First-principles data

At the GFN1-xTB (tight binding) level, rock-salt AgCl in Fm-3m (started as P21/m) shows a mean atomic volume of 21.7 Å3/atom. As measured, it has a volume of 21.33 Å³/atom (diffraction).

According to PBE+D3(BJ), ordered Mo0.75W0.25S1.25Se0.75 in No. 156 has a mean atomic volume of 18.2 Å3/atom.

According to DFT-PBE, Mg3Y2As4 in P-43m has a CBM effective mass of 0.44 m0.

According to SevenNet-l3i5 (machine-learned potential), ScGaO3 in No. 155 (lattice fixed to that of InGaO3) (remark: without LO-TO splitting) has a maximum zone-center phonon frequency (no LO-TO splitting) of 579 1/cm.

According to HSE06@PBE, Ge2InSbTe5 in No. 8 has a calculated energy band gap of 0.53 eV.

According to DFT-PBE, HfNb3Si8 in No. 21 has an E_f of -0.53 eV/atom.

According to DFT-PBEsol, ordered In0.625Ga0.375Te in No. 5 (+1.6% (100) biaxial strain) (remark: doubtful: the gap is so narrow that the bands may be crossed or inverted) has a calculated smallest direct gap of 0.428 eV.

At the DFT-PBEsol level, RhCo in No. 187 (+2% (0001) biaxial strain) (remark: without LO-TO splitting) shows a maximum zone-center phonon frequency (no LO-TO splitting) of 278 1/cm.

According to HSE06@PBE, Hf2S3O in P21 (-2.4% biaxial strain in the (001) plane) has a calculated energy band gap of 2.35 eV.

According to PET-MAD-S 1.6 (machine-learned potential), ordered In0.1Ga0.1Al0.8Sb in No. 8 has a wavenumber of the lowest-lying optical phonon at the Brillouin zone centre (negative if imaginary) of 36.33 1/cm.

At the DFT-PBE level, HfSiGe2 in No. 115 shows a density of 5.782 g/cm³, a mean nearest-neighbour distance of 2.497 angstrom, a cell parameter a of 4.023 angstrom, a c of 6.245 angstrom and an avg. NN distance at the Hf site (4 neighbors) of 2.656 angstrom.

At the revPBE level, ZrVSiGe in Pm (remark: doubtful: it includes the strain energy of another functional's geometry) shows an E_f of -0.44 eV/atom.